According to MACE-MPA-0 (machine-learned potential), quartz (silica) in P3$_2$21 has an energy relative to the rutile structure of -196.9 meV/atom. At the rSCAN level, Cu3Au-type LiAu$_3$ (remark: doubtful: it includes the strain energy of another functional's geometry) shows a formation energy of -0.33 eV/atom. At the rSCAN level, ScAlN$_2$ in P4/mmm (uniaxial [100] strain of +2%) shows a lowest optical phonon at the zone centre (negative if imaginary) of 76.36 cm⁻¹. According to MACE-MPA-0 (machine-learned potential), HoOs2Sn2 in I4/mmm has an elastic constant C44 of 36.11 GPa. At the PET-MAD-S 1.6 (machine-learned potential) level, GaInPSb in R3m (uniaxial [0001] strain of +1.6%) (remark: without LO-TO splitting) shows a highest zone-center phonon of 321 cm-1. According to SevenNet-l3i5 (machine-learned potential), Ti$_3$VO$_8$ in C2/m has a volume of 10.6 Å³/atom. According to PET-OMAD-S (machine-learned potential), Sc$_2$YN$_3$ in I4/mmm has a volume of 12.3 Å³/atom. According to PBEsol, NaLiTe$_2$ in P6$_3$/mmc (ε$_{biax}$ = +0.75% in the (0001) plane) has a strain normal to the (0001) plane of -0.188 %. At the PBE level, BaTaO3 in Pm-3m shows a bulk modulus of 178 GPa. According to MACE-MPA-0 (machine-learned potential), Li2Ni2CS in P4mm has a volume of 13.0 Å³/atom. At the PBE level, Ba2HfO4 in I4/mmm shows a lowest optical phonon at the zone centre (negative if imaginary) of 82.84 cm⁻¹ and a mean electronic relative permittivity of 4.360. When unstrained AgCl (Fm-3m) is measured, the highest zone-centre phonon is 119 cm⁻¹ (25 K, far-infrared reflection). At the PBE level, rock-salt silver chloride (ε$_{biax}$ = +3% in the (110) plane) (remark: without LO-TO splitting) shows a highest zone-center phonon of 108 cm-1. According to revPBE, Ge$_3$C in P$\bar{4}$m2 (remark: without LO-TO splitting) has a highest zone-center phonon of 534 cm-1. When NbN (phase not stated) is measured, the formation enthalpy is -235.1 kJ/mol, or -1.218 eV/atom (298 K). According to PBE, δ′-niobium nitride has a formation energy of -1.14 eV/atom. At the AM05 level, Mo$_2$CoNiSi$_2$ in R$\bar{3}$m shows a density of states within about 0.2 eV of the Fermi level of 1.092 states/eV per atom, a spin polarisation near the Fermi level of 16.06 % and a largest spin moment on one atom of 0.674 μB. According to PET-OMat-S (machine-learned potential), GeSi$_5$ in P3m1 (ε$_{biax}$ = +0.75% in the (0001) plane) has an energy relative to the unstrained cell of 1.450 meV/atom and a mean in-plane stress, positive in tension of 1.471 GPa. At the HSE06 level, Cu$_2$InGaO$_4$ in P$\bar{3}$m1 (ε$_{biax}$ = +2.4% in the (0001) plane) shows a calculated smallest direct gap of 2.641 eV. According to LDA, LiLaIn$_6$ in P4/mmm has a calculated band gap of 0.00 eV. According to PBEsol, MgRh6P4 in P-6m2 (+1% biaxial strain in the (0001) plane) has a density of states within about 0.4 eV of the Fermi level of 0.442 states/eV per atom, an energy relative to the unstrained cell of 2.417 meV/atom and a mean in-plane stress, positive in tension of 2.885 GPa. According to PET-MAD-S 1.6 (machine-learned potential), Bi$_3$Sb$_5$ in Cm has a volume of 33.7 Å³/atom. At the PBE+D3(BJ) level, ZrTiI$_8$ in P2 shows a formation energy of -1.17 eV/atom. According to vdW-DF2, barium indium niobate (Ba$_2$InNbO$_6$) in P4/mmm (under biaxial strain of +1% in the (001) plane, other dimensions fixed) has a calculated band gap of 0.39 eV. At the PET-OMat-S (machine-learned potential) level, Ni5Zn4Ga in P4/m (remark: without LO-TO splitting) shows a highest zone-center phonon of 245 cm-1. At the rev-vdW-DF2 level, CsBiF$_4$ in R$\bar{3}$m (pressure: 1.5 GPa) shows a volume of 19.7 Å³/atom.